Calculated properties

CaCdF4 [P4/mmm] by r2SCAN → static relative permittivity 7.6
alpha-Ta5Si3 [I4/mcm] by r2SCAN → cell volume per atom 15.8 Å^3/atom; vs experiment: volume 15.44 Å³/atom (diffraction)
BaGdCuTe3 [Cmcm] by r²SCAN+rVV10 (remark: the magnetic order is undecided) → largest local moment 7.01 μB, magnetization 0.00 T, FM stabilisation energy against the most favourable competing order -1 meV per magnetic atom
NaBiV2O6 [I4mm] by r²SCAN+U → density 5.56 g/cm³
SmZn5 [P6/mmm], compare: unasked by PBEsol (remark: 4f levels left out) → V0 (PBEsol) 16.55 Å^3/atom, PBEsol formation enthalpy ΔHf at 0 K -0.318 eV atom⁻¹; vs experiment: volume 17.68 Å³/atom (diffraction)
Ca2Be2SiN4 [P21], no spin by PBE → density 3.03 g/cm³, atomisation energy per atom 5.12 eV atom⁻¹
LuZrHgGa2 [P4/mbm], no spin by r2SCAN → formation enthalpy -0.54 eV atom⁻¹
Al3O3(PO4) [R3m] by PBE → total magnetic moment per atom 0.00 Bohr magnetons per atom
KRh2Zn2B [P4/mmm] by r2SCAN → compression modulus 77 GPa
BaMg2As2 [I4/mmm] by Slack's formula on r²SCAN+rVV10's elastic constants → Slack-model lattice thermal conductivity κL at 300 K 4.9 W/m-K
CsSrSb [P4/nmm] by PBE → cell volume per atom 49.0 Å^3/atom
Rb3AlV2O8 [P-3m1] by r²SCAN+rVV10 → formation enthalpy -2.66 eV atom⁻¹
indium molybdate [R3] by r2SCAN → formation enthalpy -1.99 eV atom⁻¹
InCrO3 [Pnma] by PBEsol+DMFT at 600 K, paramagnetic → largest single-axis instantaneous local moment from dynamical mean-field theory 3.05 μB, largest long-lived local moment along one axis in paramagnetic DMFT 2.9 μB, PM-phase electronic gap within DMFT 1.7 eV
Be2BC [R-3m] by r²SCAN+rVV10 → density 2.54 g/cm³, atomisation energy per atom 5.48 eV atom⁻¹, D(EF) 0.022 per eV per atom
FeSbF6 [R-3] by r²SCAN+U → cell volume per atom 14.9 Å^3/atom
Li2MgH4 [Cmmm] by r2SCAN → cell volume per atom 10.2 Å^3/atom
PdPtS2 [Pmmm] by HSEsol → cell volume per atom 18.2 Å^3/atom
KCeHg4 [F-43m] by PBE → density 9.68 g/cm³, formation energy with respect to competing phases 222 meV per atom, atomisation energy per atom 1.10 eV atom⁻¹, D(EF) 1.49 per eV per atom
Fe3SiO5 [P-31m] by r²SCAN+U → largest local moment 3.45 μB, magnetization 0.00 T, FM stabilisation energy against the most favourable competing order -26 meV per magnetic atom
ordered Rb0.5Na0.5MnP [P4/nmm] by r2SCAN → cell volume per atom 21.9 Å^3/atom
Ti2ZnGa [P4/mmm] by r2SCAN → formation enthalpy -0.42 eV atom⁻¹
CsSbF6 [R-3] by r²SCANh → formation enthalpy -2.83 eV atom⁻¹
OsBrF5 [P4/n] by r2SCAN → formation enthalpy -1.60 eV atom⁻¹